DFT results

## Si2GeN4 (space group P21/m), +1% uniaxial strain along [100]
GFN1-xTB (tight binding) results
effective mass of electrons: 1.09 m0

## pyrite-type copper disulfide
DFT (LDA) results
electronic DOS in a window of about ±0.4 eV centered on the Fermi energy: 0.498 states/eV per atom

## Nb2CN (space group Cmmm), P4/mmm order
DFT-PBEsol results
electronic DOS in a window of about ±0.4 eV centered on the Fermi energy: 0.417 states/eV per atom
relative energy vs. Amm2 ordering: 3.985 meV/atom

## Er5CoSn3 (space group P63/mcm)
DFT-PBE results
cell volume per atom: 25 Å^3/atom

## GaInBN3 (space group Cmcm)
HSE06@PBE results
calculated bandgap energy: 1.8 eV

## rutile-type silica, +1.5% uniaxial strain along [110]
CHGNet 0.3.0 (machine-learned potential) results
E(ε) − E(0): 2.200 meV/atom
applied uniaxial stress (σ > 0 for tension): 6.437 GPa

## Rb4MgCo3F12 (space group Im-3m)
PBE+U results
largest local magnetic moment (spin contribution): 2.790 μ_B

## PtNiSi (space group F-43m), at 15 GPa
DFT-r2SCAN results
electronic DOS in a window of about ±0.2 eV centered on the Fermi energy: 0.532 states/eV per atom
average electron speed at the Fermi level: 7.521 10⁵ m/s

## ordered LiTa0.5Nb0.5O3 (space group C2/c)
MACE-MPA-0 (machine-learned potential) results
cell volume per atom: 13 Å^3/atom

## AlBN2 (space group P3m1)
r2SCANh results
calculated lowest direct band-gap energy E_dir: 6.462 eV

## wurtzite Si0.5Ge0.5 (space group P63mc)
rSCAN results
lowest ω_opt(Γ) (< 0 if imaginary): 77.38 1/cm

## ordered Mg0.25Zn0.75S (space group P3m1), -1.5% biaxial strain in the (0001) plane
DFT-HSE06 results
calculated lowest direct band-gap energy E_dir: 3.610 eV
lab value: Mg0.25Zn0.75S (alloy, P63mc): band gap = 3.95 eV (film, 300 K, optical transmission)

## LiFePO4 (space group Pnma), +1% uniaxial strain along [100]
BLYP results
remark: not the ground state
total magnetic moment per atom: 0.6 μ_B/atom
lab value: unstrained LiFePO4 (orthorhombic olivine, Pnma): saturation moment per atom = 0.6286 μB (single crystal, in a saturating field, 5 K, pulsed-field magnetization)

## V3Ge (space group Pm-3n), on the lattice of V3Sn
DFT (LDA) results
electronic DOS in a window of about ±0.2 eV centered on the Fermi energy: 1.590 states/eV per atom

## copper metasilicate (CuSiO3) (space group Pmn21)
DFT-r2SCAN results
remark: doubtful: it relaxed to a cell whose proportions differ from the given one's by over 8%
cell volume per atom: 12 Å^3/atom
lab value: CuSiO3 (R-3): volume = 15.50 Å³/atom (diffraction)

## ZrTe2 (space group P-3m1), at 3 GPa
DFT (LDA) results
elastic stiffness coefficient c13: 32.84 GPa
elastic stiffness coefficient c33: 97.72 GPa
elastic stiffness coefficient c44: 34.24 GPa
νH: 0.248

## ordered KTa0.5Nb0.5O3 (space group Amm2)
HSE06@PBE results
calculated lowest direct band-gap energy E_dir: 3.828 eV

## Fe2Pt2Ni (space group I4mm), on the lattice of Fe2Co2Ni
DFT-PBEsol results
electronic DOS in a window of about ±0.2 eV centered on the Fermi energy: 1.059 states/eV per atom
spin polarisation near the Fermi level: 2.64 %
largest local magnetic moment (spin contribution): 1.967 μ_B

## Sr3CdFe2O6 (space group C2/m), +1.6% biaxial strain in the (100) plane, other dimensions held
PW91 results
calculated bandgap energy: 0.0 eV

## ordered Hf0.75Zr0.25O2 (space group Pmm2)
PET-OMAD-S+D3(BJ) (machine-learned potential) results
cell volume per atom: 11 Å^3/atom

## BaSrHf2O6 (space group Pmm2)
RPBE results
calculated bandgap energy: 3.7 eV

## YAlN2 (space group R-3m), at 12 GPa
DFT-PBEsol results
a: 3.135 Å
c-axis length: 15.06 Å
theoretical density: 5.590 g/cm^3
mean NN distance: 2.159 Å
mean bond length between the Y site and its 6 nearest neighbours: 2.304 Å

## ScCo3C (space group Pm-3m)
DFT (LDA) results
formation enthalpy: -0.4 eV per atom

## zinc telluride (ZnTe) (space group P6422), +2.25% biaxial strain in the (0001) plane
DFT (LDA) results
remark: without LO-TO splitting
maximum zone-center phonon frequency (no LO-TO splitting): 201 1/cm
lab value: unstrained ZnTe (zinc blende, F-43m): highest zone-centre phonon = 177 cm⁻¹ (single crystal, 300 K, off-resonance Raman)